{"compound": "rhombohedral GaAlB3N5", "space_group": "R3m, No. 160", "system": "under biaxial strain of -0.75% in the (11-20) plane", "method": "DFT (LDA)", "calculated minimum direct energy gap [eV]": 3.549}
{"compound": "cubic MgMn2S4", "space_group": "Fd-3m, No. 227", "method": "r²SCAN+rVV10", "mean density of states in a window of roughly ±0.4 eV centred on EF [states/eV per atom]": 0.711, "spin polarisation in the vicinity of the Fermi level [%]": -27.26, "largest on-site spin moment [μ_B]": 2.600}
{"compound": "β-tin(IV) nitride", "method": "PET-MAD-S 1.6 (machine-learned potential)", "remark": "without LO-TO splitting", "highest phonon wavenumber at q = 0 (without LO–TO splitting) [cm⁻¹]": 755}
{"compound": "hexagonal HfMo2N3", "space_group": "P6_3/mmc, No. 194", "system": "under biaxial strain of +3% in the (11-20) plane", "method": "PET-OMat-S (machine-learned potential)", "atomic volume [Å³ per atom]": 11.1}
{"compound": "orthorhombic KAlZr2O6", "space_group": "Amm2, No. 38", "method": "DFT-PBEsol", "atomic volume [Å³ per atom]": 18.0}
{"compound": "monoclinic CoNiGeSi", "space_group": "Pm, No. 6", "method": "MACE-MPA-0 (machine-learned potential)", "bulk elastic modulus [GPa]": 162}
{"compound": "hexagonal nickel monogermanide", "space_group": "P6_3/mmc, No. 194", "method": "PET-OMat-S (machine-learned potential)", "atomic volume [Å³ per atom]": 14.1, "measured": "NiGe (Pnma): volume = 13.40 Å³/atom (diffraction)"}
{"compound": "MoSe2", "system": "sheet, +2% biaxial strain in its plane", "method": "DFT-PBEsol", "ionisation energy [eV]": 5.46}
{"compound": "orthorhombic W2MoS6O3", "space_group": "Cmmm, No. 65", "system": "P = 3 GPa", "method": "DFT-PBEsol", "atomic volume [Å³ per atom]": 21.9}
{"compound": "tetragonal CoAgAl2", "space_group": "P4/mmm, No. 123", "method": "rVV10", "lowest zone-center optical phonon frequency (negative if imaginary) [cm⁻¹]": 82.56}
{"compound": "rhombohedral CuAuTe2", "space_group": "R-3m, No. 166", "system": "at the lattice parameters of CuSbTe2", "method": "PET-OMat-S (machine-learned potential)", "remark": "without LO-TO splitting", "highest phonon wavenumber at q = 0 (without LO–TO splitting) [cm⁻¹]": 87}
{"compound": "tetragonal TiWRu2N2", "space_group": "P4mm, No. 99", "method": "revPBE", "mean density of states in a window of roughly ±0.2 eV centred on EF [states/eV per atom]": 0.701}
{"compound": "cubic aluminium phosphide", "space_group": "Fm-3m, No. 225", "system": "at the lattice parameters of AlAs", "method": "DFT-HSE06", "calculated energy gap [eV]": 0.00, "measured": "unstrained AlP (phase not stated): band gap = 2.5 eV (indirect, at low temperature)"}
{"compound": "trigonal Cd4Hg2SSe5", "space_group": "P3m1, No. 156", "system": "under biaxial strain of +0.8% in the (11-20) plane", "method": "PET-OMAD-S (machine-learned potential)", "atomic volume [Å³ per atom]": 28.0}
{"compound": "In3GaP4", "space_group": "Pmmm", "system": "at 4.5 GPa", "method": "PET-OMAD-S (machine-learned potential)", "atomic volume [Å³ per atom]": 18.6}
{"compound": "In5P3As2", "space_group": "I-4m2", "method": "DFT-r2SCAN", "lowest zone-center optical phonon frequency (negative if imaginary) [cm⁻¹]": 47.09}